Task: estimate the r2SCAN result for UPtGa [P-62m].
Answer: formation energy -0.8 eV/atom

Task: estimate the r²SCAN+rVV10 result for Li4CaEuPb2 [R-3m].
Answer: formation energy -0.5 eV/atom

Q: What does r²SCAN+rVV10 give for NaSnC6 [P-1]?
A: The formation energy is 0.0 eV/atom.

Q: What does r²SCAN+rVV10 give for PbV2O6 [C2/m]?
A: The formation energy is -2.3 eV/atom.
Experimentally, PbV2O6 (Pnma) has a formation enthalpy of -1842 kJ/mol (room-temperature solution calorimetry).

Q: What does PBE give for DyHTe [P-6m2]?
A: The formation energy is -1.2 eV/atom.

Task: estimate the HSEsol result for NaSr4O4F [I4/m].
Answer: formation energy -2.8 eV/atom

Task: estimate the r2SCAN result for Rb2O2 [I41/amd].
Answer: formation energy -1.0 eV/atom
Measurements on Rb2O2 (Immm) find a formation enthalpy of -472 kJ/mol (298 K).

Q: What does r2SCAN give for BaThOs4P4 [P4/mmm]?
A: The formation energy is -0.8 eV/atom.

Task: estimate the HSEsol result for TlTaSe3 [P63mc].
Answer: formation energy -0.7 eV/atom

Task: estimate the r2SCAN result for KSbO3 [I213].
Answer: formation energy -1.7 eV/atom

Task: estimate the r²SCAN+rVV10 result for CaTl2Pb2 [C2/m].
Answer: formation energy -0.3 eV/atom

Task: estimate the r²SCAN+rVV10 result for Rb2PaTaSe6 [P63mc].
Answer: formation energy -1.3 eV/atom

Q: What does r2SCAN give for Pd2Sb [P-62m]?
A: The formation energy is -0.4 eV/atom.

Q: What does r²SCAN+rVV10 give for Sr2PoBr2 [P-3m1]?
A: The formation energy is -2.1 eV/atom.

Q: What does r2SCAN give for Rb3Ir4Te8 [P2/m]?
A: The formation energy is -0.6 eV/atom.

Task: estimate the r²SCAN+rVV10 result for LiTiF5 [P4/n].
Answer: formation energy -3.6 eV/atom

Task: estimate the r2SCAN result for Y3Ir4Ga4 [Immm].
Answer: formation energy -0.8 eV/atom

Task: estimate the r2SCAN result for Zr2BeC2 [P63/mmc].
Answer: formation energy -0.8 eV/atom

Task: estimate the r2SCAN result for LaPt2Al [I41/amd].
Answer: formation energy -1.2 eV/atom

Q: What does PBE give for MoNi9 [P-1]?
A: The formation energy is 0.0 eV/atom.

Q: What does r²SCAN+U give for Sr2CrOsO6 [Pmma]?
A: The formation energy is -2.4 eV/atom.

Task: estimate the r2SCAN result for ScIrS3 [R-3].
Answer: formation energy -1.2 eV/atom

Q: What does r²SCAN+rVV10 give for Rb2ICl [Fm-3m]?
A: The formation energy is -1.9 eV/atom.

Task: estimate the r2SCAN result for Ni4GaAs [Pmn21] (ISPIN = 1).
Answer: formation energy -0.3 eV/atom